DFT results

With PET-OMAD-S (machine-learned potential), we obtain for AlSb in P63/mmc an elastic stiffness coefficient c$_{44}$ of 15.83 GPa, a Poisson's ratio (Voigt–Reuss–Hill average) of 0.382, an aggregate compressional wave velocity V$_P$ of 4.089 km s⁻¹, an aggregate shear-wave velocity V$_S$ of 1.790 km s⁻¹ and a Debye temperature derived from elastic moduli of 211.4 K. Experiment gives AlSb (F-43m) a Poisson's ratio of 0.268 (isotropic average of measured elastic constants), a longitudinal speed of sound of 4.91 km/s, a transverse speed of sound of 2.84 km/s and a Debye temperature of 292 K.
Calculations on the Ti-Mo-Ru-Ag compound Ti$_2$MoRu$_4$Ag in P4/mmm with DFT-LDA yield a near-Fermi-level density of states (DOS, window half-width ≈ 0.4 eV) of 0.685 states/eV per atom.